Task: estimate the r²SCAN+SOC result for ordered Sn0.5Si0.5C in P-4m2.
Answer: atomic volume 13 Å³ per atom

Q: What does DFT-PBE give for Ag8LuKSb4 in C2/m?
A: The average nearest-neighbor distance at the 12-coordinate K site is 3.458 Å.

Task: estimate the vdW-DF-cx result for D03 LaMg3 (remark: without LO-TO splitting).
Answer: maximum zone-center phonon frequency (no LO-TO splitting) 253 cm^-1

Task: estimate the DFT-PBEsol result for Ir2Mn5Mo in Amm2 (+0.8% biaxial strain parallel to (010)).
Answer: longest center-to-vertex distance in the Mn coordination polyhedron 2.791 Å and εzz (z normal to the (010) plane) -0.552 %

Q: What does SevenNet-0 (machine-learned potential) give for MgBeO2 in P3m1 (remark: without LO-TO splitting)?
A: The maximum zone-center phonon frequency (no LO-TO splitting) is 827 cm^-1.

Q: What does PET-OMat-S (machine-learned potential) give for Ru3Mn in R-3m (remark: not the ground state)?
A: The elastic stiffness constant C11 is 311.9 GPa, the elastic stiffness constant C12 is 193.2 GPa, the elastic stiffness constant C13 is 112.2 GPa, the elastic stiffness constant C33 is 369.8 GPa and the elastic stiffness constant C44 is 1.63 GPa.

Task: estimate the DFT-PBEsol result for ordered Ga0.75Al0.25N in P3m1.
Answer: CBM effective mass 0.20 mₑ

Task: estimate the DFT-PBEsol result for ordered Mg0.5Zn0.5O in R3m (+2.4% biaxial strain parallel to (0001)).
Answer: E_strain 10.48 meV atom⁻¹ and mean in-plane stress (negative in compression) 5.784 GPa

Q: What does DFT-PBEsol give for CsCl-type RuTi?
A: The electronic DOS in a window of about ±0.2 eV centered on the Fermi energy is 0.254 states/eV per atom and the average vF is 7.098 10⁵ m/s.

Q: What does PBE+D3(BJ) give for CaCl2 in Fm-3m?
A: The atomic volume is 25 Å³ per atom.
When CaCl2 (Pnnm) is measured, the volume is 28.09 Å³/atom (diffraction).

Task: estimate the DFT-PBE result for ordered Sn0.5Si0.5O2 in P-421m.
Answer: formation enthalpy -2.0 eV atom⁻¹

Task: estimate the DFT-PBE result for Al2Ru6Nb3Ti in P-3m1 (remark: doubtful: it includes the strain energy of another functional's geometry).
Answer: formation enthalpy -0.6 eV atom⁻¹

Q: What does DFT (LDA) give for SnCSi6 in R3m?
A: The formation enthalpy is 0.3 eV atom⁻¹.

Task: estimate the CHGNet 0.3.0 (machine-learned potential) result for BaCu2O2 in I41/amd (-4.5% biaxial strain in the (100) plane).
Answer: atomic volume 16 Å³ per atom
In the lab, unstrained BaCu2O2 (I41/amd) shows a volume of 16.48 Å³/atom (diffraction).

Q: What does AM05 give for AlB2-type scandium diboride (at a pressure of 6 GPa)?
A: The electronic DOS in a window of about ±0.2 eV centered on the Fermi energy is 0.307 states/eV per atom and the average vF is 6.109 10⁵ m/s.

Task: estimate the DFT-PBEsol result for zirconium disilicide in Fddd.
Answer: theoretical energy gap 0.0 eV
In the lab, ZrSi2 (Cmcm) shows a band gap of 0 eV (metallic, no gap).